First-principles data

formula; space group; theory; result; observed
tetragonal Ga2GeTe; I-42d, #122; Boltzmann equation in r²SCAN; "share of the lattice thermal conductivity that is tunnelling between modes at 300 K by the Boltzmann equation in r2SCAN 1.52 %; ratio of the best direction's lattice thermal conductivity to the worst's at 300 K by the Boltzmann equation in r2SCAN 1.10; lattice thermal conductivity in its worst direction at 300 K by the Boltzmann equation in r2SCAN 9.18 W/(m K); mean width of the phonons, as a share of their frequency, at 300 K by the Boltzmann equation in r2SCAN 0.92 %; mean lattice thermal conductivity at 300 K by the Boltzmann equation in r2SCAN 9.81 W/(m K); mean lattice thermal conductivity in r2SCAN at 300 K in grains of 20 nm 2.55 W/(m K)"; -
LiNbO3-type ZnSnO3; R3c, #161; Boltzmann equation in r²SCAN; "share of the lattice thermal conductivity that is tunnelling between modes at 300 K by the Boltzmann equation in r2SCAN 5.09 %; ratio of the best direction's lattice thermal conductivity to the worst's at 300 K by the Boltzmann equation in r2SCAN 1.14; lattice thermal conductivity in r2SCAN at 300 K in the worst direction 7.70 W/(m K); mean width of the phonons, as a share of their frequency, at 300 K by the Boltzmann equation in r2SCAN 2.31 %; mean lattice thermal conductivity at 300 K by the Boltzmann equation in r2SCAN 8.06 W/(m K)"; -
orthorhombic InAl2N3 (indium aluminum nitride); Cmc21, #36; Boltzmann equation in r²SCAN; "share of the lattice thermal conductivity that is tunnelling between modes at 300 K by the Boltzmann equation in r2SCAN 0.27 %; ratio of the best direction's lattice thermal conductivity to the worst's at 300 K by the Boltzmann equation in r2SCAN 1.07; lattice thermal conductivity in its worst direction at 300 K by the Boltzmann equation in r2SCAN 61.09 W/(m K); mean width of the phonons, as a share of their frequency, at 300 K by the Boltzmann equation in r2SCAN 0.36 %; mean lattice thermal conductivity in r2SCAN at 300 K 63.7 W/(m K)"; -
tetragonal ZrTe4 (zirconium telluride); P4/mcc, #124; Boltzmann equation in r²SCAN+rVV10; "share of the lattice thermal conductivity that is tunnelling between modes at 300 K by the Boltzmann equation in r2SCAN 2.00 %; mean width of the phonons, as a share of their frequency, at 300 K by the Boltzmann equation in r2SCAN 1.30 %"; -
MgAgAs-type HfNiSn; -; Boltzmann equation in r²SCAN; "share of the lattice thermal conductivity that is tunnelling between modes at 300 K by the Boltzmann equation in r2SCAN 0.41 %; ratio of the best direction's lattice thermal conductivity to the worst's at 300 K by the Boltzmann equation in r2SCAN 1.00; lattice thermal conductivity in its worst direction at 300 K by the Boltzmann equation in r2SCAN 19.07 W/(m K); mean width of the phonons, as a share of their frequency, at 300 K by the Boltzmann equation in r2SCAN 0.53 %; mean lattice thermal conductivity at 300 K by the Boltzmann equation in r2SCAN 19.07 W/(m K)"; thermal conductivity = 12 W/(m K) (300 K)
WTeS; P-3m1; Boltzmann equation in r²SCAN+D4; "share of the lattice thermal conductivity that is tunnelling between modes at 300 K by the Boltzmann equation in r2SCAN 0.00 %; mean lattice thermal conductivity at 300 K by the Boltzmann equation in r2SCAN 29.79 W/(m K); mean width of the phonons, as a share of their frequency, in r2SCAN with dispersion forces at 300 K 0.2 %; lattice thermal conductivity in r2SCAN with dispersion forces at 300 K in the worst direction 1.36 W/(m K); ratio of the best direction's lattice thermal conductivity to the worst's at 300 K by the Boltzmann equation in r2SCAN 32.36"; -
hexagonal Ca3SbBO3; P63/mmc, #194; Boltzmann equation in r²SCAN; "share of the lattice thermal conductivity that is tunnelling between modes at 300 K by the Boltzmann equation in r2SCAN 9.61 %; ratio of the best direction's lattice thermal conductivity to the worst's at 300 K by the Boltzmann equation in r2SCAN 1.17; lattice thermal conductivity in r2SCAN at 300 K in the worst direction 2.59 W/(m K); mean width of the phonons, as a share of their frequency, at 300 K by the Boltzmann equation in r2SCAN 4.49 %; mean lattice thermal conductivity at 300 K by the Boltzmann equation in r2SCAN 2.73 W/(m K)"; -
monoclinic AgCdAlTe3 (silver cadmium aluminum telluride); Cm, #8; Boltzmann equation in r²SCAN+rVV10; "share of the lattice thermal conductivity that is tunnelling between modes at 300 K by the Boltzmann equation in r2SCAN 3.58 %; ratio of the best direction's lattice thermal conductivity to the worst's at 300 K by the Boltzmann equation in r2SCAN 1.32; lattice thermal conductivity in its worst direction at 300 K by the Boltzmann equation in r2SCAN 1.55 W/(m K); mean width of the phonons, as a share of their frequency, at 300 K by the Boltzmann equation in r2SCAN 3.27 %; mean lattice thermal conductivity in r2SCAN with dispersion forces at 300 K 1.7 W/(m K)"; -